First-principles data

Crystal, Symmetry, Functional, Remark, Computed bandgap [eV], lab value
rhombohedral Sr5ZrTi4O15, R-3m, HSE06, -, 3.52, "SrTi0.8Zr0.2O3 (alloy, Pm-3m): band gap = 3.19 eV (nanostructure, UV-visible absorption onset)"
triclinic barium germanate, P-1, HSE06, -, 5.18, -
monoclinic SrZn2N2, C2/m, HSE06, -, 1.64, SrZn2N2 (P-3m1): band gap = 1.6 eV (powder)
trigonal Ca3Ni2Cu2P4, P-3m1, r2SCAN, -, 0.00, -
Na3Ni2PtO6, C2/m, r2SCAN+U, -, 0.00, -
cubic Ra2HfSnO6, Fm-3m, HSE06, -, 5.36, -
monoclinic FeNi4Zn, C2/m, HSE06, -, 0.00, -
monoclinic Al4(P2S6)3, C2, HSE06, -, 3.21, -
orthorhombic BaDy2Se4, Pnma, HSE06, 4f levels left out, 2.09, -
monoclinic C4H8ClN3O, P21/c, HSE06, -, 5.40, -
BaAs2P, C2/m, GW (G0W0 from r2SCAN), -, 1.10, -
CsGdMo2O8, P2/c, HSE06, -, 5.05, -
monoclinic TiPdCu2Zn, P21/m, r2SCAN, -, 0.00, -
monoclinic Sr2YRhO6, P21/c, HSE06, -, 0.94, -
tetragonal ZrPd4Zn2Ga, P4/mmm, r2SCAN, -, 0.00, -
rhombohedral Li2AgLaBr6, R3, HSE06, -, 4.56, -
CsRbCu2Se2, P21/m, HSE06, -, 2.62, -
monoclinic AgVF6, C2/m, HSE06, -, 2.17, -
orthorhombic Cs2CuBr2Cl2, Cmce, HSE06, -, 2.49, -
monoclinic Ba3Ga2Bi4, C2/c, r2SCAN+rVV10, -, 0.24, -
Ba2FeScO6, Fm-3m, HSE06, -, 2.16, -
monoclinic Li3Ce2PaS6, C2/m, r2SCAN, -, 0.00, -
trigonal NaCdCrCl6, P-31c, HSE06, -, 4.08, -
monoclinic Cs2TeS3, P21/c, HSE06, -, 3.37, -
monoclinic Pu(TeO3)2, P21/c, r2SCAN+U, -, 1.68, -
trigonal potassium scandium molybdate, P-3m1, HSE06, -, 5.19, -
monoclinic Cs2MgNp2Se6, C2/m, HSE06, -, 2.34, -
trigonal Sr3Cu2RhO9, P-3m1, HSE06, -, 1.02, -
orthorhombic Cu3NbSe2S2, Cmm2, HSE06, -, 2.32, -
hexagonal Gd3WO6(BO3), P63, HSE06, -, 4.82, -
triclinic CsInSn2F8, P-1, HSE06, -, 4.42, -
orthorhombic Pb3O2(TeO3), Cmc21, HSE06, -, 3.27, -